Within LDA, Cs2Na3LiAsP in Pm is found to have a volume of 28.8 Å³/atom.

Pd2Pt2Al in C2/m was studied in PBEsol, where its density of states within about 0.2 eV of the Fermi level equals 0.810 states/eV per atom, its shear modulus (Hill average) equals 53.10 GPa, its Young's modulus (Hill average) equals 147.6 GPa, its Poisson's ratio (Hill average) equals 0.390, its longitudinal speed of sound in a polycrystal equals 4.525 km/s and its transverse speed of sound in a polycrystal equals 1.921 km/s.

orthorhombic Cs2CaI3Cl in Immm, orthorhombic was studied in r²SCAN+D3(BJ), where its formation energy equals -2.20 eV/atom.

Within HSE06, tetragonal KCs4CuO2Se in P4/mmm, tetragonal is found to have a volume of 34.9 Å³/atom.

tetragonal GaVO4 in I-4, tetragonal was studied in r2SCAN, where its calculated smallest direct gap equals 4.043 eV.

Within HSE06, LaAgSn in P63mc is found to have a volume of 26.7 Å³/atom.

Within rMS-RPBEl, rhombohedral SrPt4O8 in R-3m, rhombohedral (at the lattice parameters of SrNi4O8) is found to have a density of states within about 0.4 eV of the Fermi level of 0.574 states/eV per atom.

Within optPBE-vdW, triclinic ordered SiSbTe1.5Se1.5 in P1, triclinic is found to have an electron effective mass of 0.14 m_e.

Within Tersoff (force field), 21R-SiC in R3m, rhombohedral (+2.4% axial strain in the [1-100] direction) is found to have an energy relative to the unstrained cell of 8.198 meV/atom and a uniaxial stress, positive in tension of 10.54 GPa.

trigonal Ru2Al2Ge in P-3m1, trigonal (at the lattice parameters of Co2Al2Ge) was studied in MACE-MPA-0 (machine-learned potential) (remark: without LO-TO splitting), where its highest zone-center phonon equals 476 cm-1.

rhombohedral Sc2PbTiO6 in R3, rhombohedral (biaxially strained by +3.6% in the (0001) plane, cell otherwise fixed) was studied in SOGGA, where its mean electronic relative permittivity equals 6.182, its long-wavelength refractive index (mean over directions) equals 2.486 and its birefringence (extraordinary less ordinary index) equals -0.134.

tetragonal Na2ZnSiSe4 in I-42m, tetragonal was studied in N12, where its elastic constant C13 equals 12.09 GPa, its elastic constant C33 equals 94.23 GPa, its elastic constant C44 equals 14.33 GPa and its Poisson's ratio (Hill average) equals 0.293.

Within PBEsol, monoclinic ordered Mg0.25Zn0.5Cd0.25Te in Pm, monoclinic is found to have an electron effective mass of 0.09 m_e.

Within TASK, cubic YGaF6 in Fm-3m, cubic (biaxially strained by +2% in the (001) plane, cell otherwise fixed) is found to have a calculated smallest direct gap of 9.243 eV.

Within r2SCAN, tetragonal LaPtSi in I41md, tetragonal (-1.5% (001) biaxial strain) is found to have a lattice constant a of 4.216 Å, a lattice constant c of 14.78 Å, a density of 9.155 g/cm³, a mean distance to the nearest neighbour of 2.697 Å, a shortest distance from La to its first shell of neighbours of 3.208 Å and a longest distance from La to its first shell of neighbours of 3.275 Å. When unstrained LaPtSi (I41md) is measured, a = 4.247, c = 14.521 Å (powder XRD).

Within LDA, orthorhombic SrBi2S4 in Cmcm, orthorhombic is found to have an electron effective mass of 0.21 m_e.

Within PBEsol, cubic Ta2WRu in Fm-3m, cubic is found to have a density of states within about 0.2 eV of the Fermi level of 0.418 states/eV per atom and a mean Fermi velocity of 3.742 10⁵ m/s.

Sc6AlN7 in Immm (+1.6% biaxial strain in the (001) plane) was studied in r2SCAN (remark: without LO-TO splitting), where its highest zone-center phonon equals 699 cm-1.

T-YNbO4 was studied in HSE06, where its volume equals 12.3 Å³/atom. Experimentally, YNbO4 (C2/c) has a volume of 12.36 Å³/atom (diffraction).

trigonal SnGe4Si in P3m1, trigonal was studied in r2SCAN, where its lattice constant a equals 4.087 Å, its lattice constant c equals 10.05 Å, its density equals 4.993 g/cm³ and its mean distance to the nearest neighbour equals 2.462 Å.

Within PBEsol, TaZrMo2P4 in Pmm2 (on the lattice of TaNbMo2P4) is found to have a density of states within about 0.2 eV of the Fermi level of 0.332 states/eV per atom.

Within PET-MAD-S 1.6 (machine-learned potential), triclinic BaHfSe3 in P-1, triclinic is found to have a volume of 29.1 Å³/atom.

rhombohedral CaS in R3m, rhombohedral was studied in HSE06, where its calculated band gap equals 3.56 eV. In the lab, CaS (cubic, Fm-3m) shows a band gap of 4.52 eV (single crystal, indirect, optical absorption).

monoclinic Ag2P2O7 in C2/m, monoclinic (+3.38% shear, axes [001] and [010]) was studied in HSE06, where its calculated band gap equals 0.52 eV.

Ga2B2P3Sb in R3m was studied in r2SCAN, where its volume equals 17.6 Å³/atom.

Within r2SCAN, monoclinic AgTl2TaO4 in Cm, monoclinic (at the lattice parameters of KTl2TaO4) is found to have a lowest optical phonon at the zone centre (negative if imaginary) of 12.40 cm⁻¹.

Within LDA, triclinic ordered Mo0.5W0.5O3 in P-1, triclinic (remark: doubtful: it includes the strain energy of another functional's geometry) is found to have an energy of mixing from WO3 and MoO3 in the P21/c structure of 5.615 meV/atom.

HgGa4P4Se in R3m (on the lattice of HgGa4As4Se) was studied in HSE06, where its calculated smallest direct gap equals 1.059 eV.

Within HSE06, orthorhombic Nb3Ti2Mo in Amm2, orthorhombic is found to have a formation energy of 0.01 eV/atom.

Zr2Ti2PbSb in I4mm was studied in r²SCAN+SOC, where its volume equals 21.0 Å³/atom.

MgHg2Zn3O6 in P3m1 was studied in MACE-MPA-0+D3(BJ) (machine-learned potential), where its volume equals 13.7 Å³/atom.

rhombohedral VPbO2 in R-3m, rhombohedral was studied in PBEsol, where its density of states within about 0.2 eV of the Fermi level equals 0.978 states/eV per atom, its mean Fermi velocity equals 2.194 10⁵ m/s, its spin polarisation near the Fermi level equals 89.82 % and its largest spin moment on one atom equals 1.482 μB.